Ca3GeO [Imma] was studied in r2SCAN, where its a equals 6.647 Å, its unit cell dimension b equals 9.404 Å and its length of lattice vector c equals 6.671 Å. In experiments on it, a = 6.676, b = 9.441, c = 6.676 Å (single crystal, 100 K, single-crystal XRD, on the paper's own axes).
the Ti6CN5 (010) surface [C2/m] (13.6 Å film) was studied in PBE, where its average DOS within approximately ±0.2 eV of the Fermi level equals 0.401 states/eV per atom.
The neutral zirconium vacancy (VZr) in zirconium titanium nitride (ZrTiN) [Cmmm] (24-atom cell) was studied in r2SCAN, where its average DOS within approximately ±0.4 eV of the Fermi level equals 0.576 states/eV per atom.
the cubic aluminum phosphide (110) surface (9.7 Å film) was studied in PBEsol, where its IP equals 5.72 eV.
Within PET-MAD-S 1.6 (machine-learned potential), SnSi2CGe2 [P3m1] is found to have a frequency of the lowest Γ-point optical mode (negative values denote imaginary frequencies) of 71.12 cm-1.
Within HSE06@PBE, the SnGeO4 (010) surface [P2_1/c] (9.4 Å film) is found to have an IP of 9.38 eV.
A neutral titanium-on-zirconium antisite (TiZr) in titanium zirconium nitride (TiZrN2) [R-3m] (28-atom cell) was studied in MS2, where its average DOS within approximately ±0.4 eV of the Fermi level equals 0.413 states/eV per atom.
Within B3LYP, Cd2MgSTe2 [I-4m2] is found to have a calculated largest E_g near the Fermi energy of 2.344 eV and a calculated occupied-unoccupied gap of 2.344 eV.
Within GFN1-xTB (tight binding), SnSi5C6 [Cm] is found to have a volume per atom of 11.5 A^3/atom.
A neutral native tungsten interstitial (W_i) in tungsten molybdenum sulfide (WMoS4) [P-6m2] (24-atom cell, from the pure elements) was studied in PET-MAD-S 1.6+D3(BJ) (machine-learned potential), where its formation energy equals 1.70 eV.
Within RPBE, iridium nickel silicide (IrNiSi2) [Pmm2] is found to have an average DOS within approximately ±0.2 eV of the Fermi level of 0.285 states/eV per atom and an average Fermi velocity of 5.404 10⁵ m/s.
Within PBEsol, hafnium titanium molybdenum nitride (HfTi2MoN2) [C2] (remark: doubtful: the cell and its end members may not have kept one structure) is found to have an alloy formation enthalpy from the Imm2 parent compounds Ti3MoN2 and Hf3MoN2 of 5.498 meV atom⁻¹.
The neutral oxygen vacancy (VO) (site 4 of 4) in hafnium tin oxide (HfSn3O8) [Pmmm] (24-atom cell, from the pure elements) was studied in PBE, where its formation energy equals 3.96 eV.
A substitutional tin impurity at the gallium site (SnGa) in indium gallium sulfide (InGaS2) [P-6m2] (1 in 8) was studied in SevenNet-0 (machine-learned potential) (remark: doubtful: it includes the strain energy of another functional's geometry), where its ΔE_sub equals 0.52 eV.
A sheet of PbBrI [P3m1] (1 layer) was studied in LDA, where its cleavage energy E_cl equals 0.13 J m-2.
Within LDA, the neutral arsenic vacancy (VAs) (next to 1 Al and 3 Ga) in CuPt-ordered AlGaAs2 [R3m] (28-atom cell, from the pure elements) (remark: doubtful: it includes the strain energy of another functional's geometry) is found to have a formation energy of 3.79 eV.